Simulation summary

HfNb2CrC4 (C2/m); DFT-PBEsol; magnetic moment 0.2 μB/atom
AgAl₄Ba₂Mg (C2/m), under uniaxial strain of -1.6% in the [010] direction; DFT-r2SCAN; volume 28 Å³/atom
Ag₇Ni₃ (C2/m); DFT (LDA); calculated band gap 0.0 eV
S₆Ti₃V (R3̄); mBEEF; density of states within about 0.2 eV of the Fermi level 0.448 states/eV per atom; spin polarisation near the Fermi level -6.39 %; largest spin moment on one atom 2.092 μB
AlFeH₆Na (P312), under biaxial strain of -1.5% in the (0001) plane; WC; calculated smallest direct gap 1.114 eV
Ba₂CaLi₄P₄Sr (C2/m), +1.5% strain along [100], no Poisson relaxation; DFT-r2SCAN; hole mass (harmonic mean over directions) 0.301 m_e
Cu₆HfSb (P4/mmm); N12; volume 14 Å³/atom
Br₂GePr₂ (P3̄m1); r2SCAN+D3(BJ); magnetic moment 0.9 μB/atom
C₆H₅BrN₂ (P1̄); HSE06+D3; volume 13 Å³/atom
Gd4SnPTe2 (P2/m); SevenNet-0 (machine-learned potential) (remark: without LO-TO splitting); highest zone-center phonon 269 cm-1
AgCu₈ (P3̄1m), under uniaxial strain of +0.5% in the [11̄00] direction; DFT-PBEsol (remark: doubtful: the k-mesh, or the interpolation on it, may be too coarse); density of states within about 0.2 eV of the Fermi level 0.266 states/eV per atom
AgAu (Pmma); r2SCAN+SOC; calculated band gap 0.0 eV
InLa₂Pb₃Pt₄ (P4̄m2), in the unit cell of La₂Pt₄InSn₃; DFT-r2SCAN; mean distance to the nearest neighbour 2.809 Å; mean distance from the Pb site to its first shell of neighbours 2.675 Å
Cl₃CsTl (Pm3̄m); AM05; density of states within about 0.2 eV of the Fermi level 0.207 states/eV per atom
LaPb (Pm3̄m); BEEF-vdW; density of states within about 0.2 eV of the Fermi level 1.529 states/eV per atom; mean Fermi velocity 3.448 10⁵ m/s
ScSe₃Y (P2₁/m); DFT-r2SCAN; static dielectric constant 16
AlGaSb₅Tl₃ (Imm2), +1.6% biaxial strain parallel to (010), zero out-of-plane strain; OFR2; density of states within about 0.2 eV of the Fermi level 0.072 states/eV per atom
Fe4Ir (I4/m); PET-OMat-S (machine-learned potential); elastic constant C44 117.4 GPa; Poisson's ratio (Hill average) 0.244; longitudinal speed of sound in a polycrystal 4.817 km/s; transverse speed of sound in a polycrystal 2.801 km/s; elastic Debye temperature 400.2 K
CS₃Sb₂Y₆ (C2/m); DFT-r2SCAN; formation energy -1.7 eV/atom
HfIr5Sn4 (P4/mmm); DFT-r2SCAN; density 15.51 g/cm³; mean distance to the nearest neighbour 2.837 Å; lattice constant a 3.063 Å; lattice constant c 18.42 Å; mean distance from the Sn site to its 8 nearest neighbours 2.848 Å
CMoSiTi (R3m), at a pressure of 3 GPa; MACE-MPA-0 (machine-learned potential); volume 13 Å³/atom
As₂BeGeNa₂ (P3m1); DFT-PBEsol (remark: doubtful); hole mass (harmonic mean over directions) 0.204 m_e
GaO₃V (P6₃/mmc); DFT (LDA); magnetic moment 0.4 μB/atom
ZrNb2Si3Ge3 (C2); SOGGA11; formation energy -0.5 eV/atom
CMo₂N₃Ta₂ (P3m1), under uniaxial strain of -0.5% in the [0001] direction; SCAN; calculated band gap 0.0 eV
CaFe₃O₄ (Pm3̄m), magnetic ordering: UUD; DFT-r2SCAN; magnetic moment 0.5 μB/atom
IrW (Cmmm); MACE-MPA-0 (machine-learned potential); volume 15 Å³/atom [measured: IrW (Pmma): volume 14.78 Å³/atom (diffraction)]
HfSe₂Te₂Zr (P3̄m1); rev-vdW-DF2; formation energy -1.1 eV/atom
O₁₂Sn₃SrTi₄ (Amm2); DFT-r2SCAN; calculated band gap 1.5 eV
AgBr₂CsF (I4/mmm); DFT-PBEsol; formation energy -1.3 eV/atom
O₅Sc₂Sr₂ (P4/mmm), -3% strain along [100], no Poisson relaxation; rigid-ion Morse (force field); energy relative to the unstrained cell 9.316 meV/atom; uniaxial stress, positive in tension -6.714 GPa
Au₃Co₂Ti₃ (P6̄2m); DFT-HSE06 (remark: doubtful: it includes the strain energy of another functional's geometry); formation energy -0.3 eV/atom